Formula; Space group; Functional; Result; measured
Ac₂Te₃Cl; P2₁/c; HSE; calculated E_g^dir 1.28 eV; -
K2Ge(OH)6; R-3; HSE; calculated E_g^dir 6.27 eV; -
BeCN2; I-4m2; HSE; "calculated E_g^dir 5.61 eV; density 2.15 g/cm³"; -
Rb₂AgRhF₆; Fm3̄m; HSE; calculated E_g^dir 3.86 eV; -
PdSiSe; Pca21; HSE; calculated E_g^dir 0.93 eV; -
yttrium fluoroselenide; P4/nmm; HSE; calculated E_g^dir 1.86 eV; -
silver tetrathiophosphate; Pmn2₁; HSE; "calculated E_g^dir 2.21 eV; density 4.56 g/cm³; formation energy with respect to competing phases -39 meV per atom"; band gap 2.43 eV (powder, diffuse reflectance)
CaCuAs; P6₃/mmc; HSE; "calculated E_g^dir 1.20 eV; density 4.91 g/cm³; formation energy with respect to competing phases -130 meV per atom"; -
NaBi₃O₄I₂; Amm2; HSE; "calculated E_g^dir 3.11 eV; density 7.46 g/cm³; formation energy with respect to competing phases -23 meV per atom"; -
NaIn₂Cl₃; Cmmm; HSE; calculated E_g^dir 1.82 eV; -
barium orthotitanate; Fmm2; r²SCAN; calculated E_g^dir 2.73 eV; -
K2LiCuF6; Fm-3m; HSE; "calculated E_g^dir 4.06 eV; density 3.45 g/cm³"; -
orthorhombic indium monosulfide; -; HSE; calculated E_g^dir 2.25 eV; smallest direct gap 2.58 eV (orthorhombic, single crystal, 10 K, optical absorption)
RbNaZn₂P₂; Pmma; r2SCAN+rVV10; calculated E_g^dir 1.04 eV; -
YAgCr2O8; I-4; HSE; calculated E_g^dir 2.67 eV; -
Ga2BrF; I-4m2; HSE06+D3; "calculated E_g^dir 2.41 eV; density 3.66 g/cm³"; -
PSeCl9; Ima2; HSE; calculated E_g^dir 3.21 eV; -
ammonium tetrafluorogallate; I4̄c2; HSE; calculated E_g^dir 8.03 eV; -
BaSn(BO₃)F; Pm; HSE; calculated E_g^dir 3.35 eV; -
Mg4O3(CN2); R-3m; HSE; calculated E_g^dir 5.04 eV; -
Cs3CdBr5; I4/mcm; HSE; calculated E_g^dir 4.36 eV; -
Na₂NiP₂; Cmcm; HSE; calculated E_g^dir 1.25 eV; -
KNaH₂; R3̄m; HSE; calculated E_g^dir 4.78 eV; -
CsBiMo2O8; P-3m1; HSE; calculated E_g^dir 4.76 eV; -